Nb4N5 [I4/m], -0.75% uniaxial strain along [100] by r²SCAN → volume 11 Å³ per atom [experiment: unstrained Nb4N5 (I4/m): volume = 11.28 Å³/atom (diffraction)]
InAg2Au [F222] by HSE06 → density of states within about 0.4 eV of the Fermi level 0.257 states/eV per atom